1. W₂IrAg (space group Pmm2), at 12 gigapascals: optB86b-vdW density of states within about 0.2 eV of the Fermi level 0.630 states/eV per atom, mean Fermi velocity 4.088 10⁵ m/s
2. Föppl-structure dilithium peroxide: PBEsol calculated band gap 1.96 eV [experiment: optical gap 3.0 eV (powder, 295 K, UV/Vis diffuse reflectance)]
3. rhombohedral BFO (space group R3c): LDA largest spin moment on one atom 3.523 μB [experiment: ordered moment 3.8 μB (for Fe, approximate)]
4. Pb2Si3Ge5 (space group R3m): PET-MAD-S 1.6 (machine-learned potential) bulk modulus 59 GPa
5. Ni₃AgAl₄ (space group Cmmm): PET-OMat-S (machine-learned potential) shear modulus (Hill average) 58.46 GPa, Young's modulus (Hill average) 154.1 GPa
6. L12 Ni₃Fe (space group Pm3̄m), biaxially strained by +3% in the (001) plane: PBEsol density 8.878 g/cm³, mean distance to the nearest neighbour 2.460 Å, shortest distance from Ni to its first shell of neighbours 2.460 Å, longest distance from Ni to its first shell of neighbours 2.539 Å, strain normal to the (001) plane -3.528 %
7. TaV5N6 (space group P-6m2), on the lattice of TaW5N6: vdW-DF-cx density of states within about 0.4 eV of the Fermi level 0.204 states/eV per atom
8. SnSi5Ge6 (space group C2), +2% uniaxial strain along [010]: PBEsol longest distance from Sn to its first shell of neighbours 2.609 Å, mean transverse strain -0.548 %
9. HfZrSe₆, atomically thin sheet, strained +1% along both in-plane axes: PBEsol mean distance to the nearest neighbour 2.550 Å, height between the outermost atoms 6.092 Å, shortest distance from Zr to its first shell of neighbours 2.728 Å, longest distance from Zr to its first shell of neighbours 2.863 Å
10. Ta₃AlC₂ MAX phase, biaxially strained by -0.75% in the (0001) plane: PBE lattice constant a 3.078 Å, lattice constant c 19.38 Å, density 12.41 g/cm³, mean distance to the nearest neighbour 2.305 Å, shortest distance from Ta to its first shell of neighbours 2.187 Å, longest distance from Ta to its first shell of neighbours 2.216 Å [experiment: unstrained Ta3AlC2 (MAX phase, P63/mmc): a = 3.09, c = 19.15 Å; unstrained Ta3AlC2 (P63/mmc): density 12.2 g/cm³ (theoretical density from lattice parameters)]
11. InCuGa₂O₄ (space group P6̄m2): PBEsol lowest optical phonon at the zone centre (negative if imaginary) 43.65 cm⁻¹
12. Ca₆N₂PSb (space group P4/mmm): PBE+D3(BJ) calculated smallest direct gap 0.508 eV
13. Pd₂Ge (space group P6₃/mmc): PET-OMat-S (machine-learned potential) volume 15.3 Å³ per atom
14. IrO2 (space group P42/mnm), -0.8% uniaxial strain along [100]: PBE lattice constant c 3.191 Å, density 11.34 g/cm³, mean distance to the nearest neighbour 1.980 Å, shortest distance from O to its first shell of neighbours 1.980 Å, longest distance from O to its first shell of neighbours 2.013 Å, mean transverse strain 0.334 % [experiment: unstrained IrO2 (C4 (rutile) type, P42/mnm): a = 4.5, c = 3.15 Å; unstrained IrO2 (P42/mnm): density 11.7 g/cm³]
15. In₃GaTe₂Se₂, atomically thin sheet, uniaxial strain of -1% in the sheet plane, transverse to the shortest primitive vector: SCAN (remark: doubtful) electron affinity 4.26 eV
16. karelianite (vanadium trioxide), uniaxially strained by +2% along [11̄00]: PBE net moment 0.00 μB per atom
17. LaCaAlTiO₆ (space group F4̄3m): PBE calculated band gap 2.75 eV
18. Ag₃Cu₃Sn₂ (space group Pm): PET-OMAD-S (machine-learned potential) volume 16.0 Å³ per atom
19. WMo₃O₁₂, atomically thin sheet, strained -2% along both in-plane axes: r2SCAN (remark: doubtful) ionization potential 8.88 eV
20. Mn₃Se₂Te (space group P3m1): PBE density of states within about 0.4 eV of the Fermi level 0.684 states/eV per atom, spin polarisation near the Fermi level 4.45 %, largest spin moment on one atom 3.942 μB
21. Al₄Te₂SeS (space group P3m1), cell parameters taken from Ga₄Te₂SeS: r²SCAN+D3(BJ)-ATM+SOC calculated smallest direct gap 1.460 eV
22. FePtNi₂ (space group P6̄m2): LAK net moment 1.17 μB per atom
23. VMoI6 (space group P-31m): r²SCAN+rVV10 net moment 0.62 μB per atom
24. YH2F (space group P4/mmm), at 3 GPa: PBEsol volume 18.2 Å³ per atom